Simulation summary

## AlNbO4 (aluminum niobium oxide) in I41md, no. 109
revPBE0 results
theoretical smallest direct gap: 4.477 eV

## Bi2Te2O7 in C2/m, no. 12
HSE06 results
theoretical smallest direct gap: 4.165 eV

## TiNbCN in P4mm, no. 99
PBEsol results
bulk modulus: 305 GPa

## Cu2CaGeTe4 in I-42m, no. 121
HSE03 results
volume: 30.7 Å³ per atom

## Ag8Al in I4/mmm, -3% biaxial strain in the (110) plane
HISS results
volume: 17.1 Å³ per atom

## Ti2Nb3CN4 in P-6m2, no. 187
PBEsol results
lowest optical phonon at the zone centre (negative if imaginary): 85.58 cm⁻¹
resistivity from phonons at 300 K (in the basal plane): 85.52 μΩ cm
resistivity from phonons at 300 K (along c): 161.6 μΩ cm
electron-phonon coupling constant λ: 0.891
electrons' mean free path at 300 K: 3.115 nm

## Ti-Zr-Zn compound TiZrZn2 in P4/mmm, no. 123, on the lattice of ScZrZn2
optB86b-vdW results
theoretical band gap: 0.00 eV

## L12-ordered PtFe3
HSE06 results
volume: 13.5 Å³ per atom
experimental value: volume 12.97 Å³/atom (diffraction)

## AgCuZnSiS4 in I-4, no. 82
PET-OMAD-S (machine-learned potential) results
remark: without LO-TO splitting
top optical phonon: 488 cm⁻¹

## W3Nb in Pm-3n
r2SCAN results
remark: doubtful
density of states within about 0.2 eV of the Fermi level: 0.653 states/eV per atom

## Sc-Au compound Sc5Au in C2/m, no. 12
PBEsol results
shear modulus (Hill average): 33.79 GPa
Young's modulus (Hill average): 86.29 GPa
Poisson's ratio (Hill average): 0.277
longitudinal speed of sound in a polycrystal: 4.544 km/s
transverse speed of sound in a polycrystal: 2.524 km/s
elastic Debye temperature: 298.7 K

## Ir-Cu-Al compound IrCuAl2 in Cmme, no. 67
MS0 results
energy of formation: -0.72 eV per atom

## Mg2AlNbO6 (magnesium aluminum niobium oxide) in I4/m, no. 87
HSE06 results
theoretical smallest direct gap: 5.092 eV

## RbCl2 in C2/m, on the lattice of CsCl2
r2SCAN results
theoretical band gap: 3.05 eV

## Pt-Ag compound Pt2Ag3 in R-3m, no. 166
r2SCAN results
remark: without LO-TO splitting
top optical phonon: 173 cm⁻¹

## Co-Ni compound Co3Ni in Pm-3m, no. 221, at 1.5 GPa
PBEsol results
net moment: 1.38 μB per atom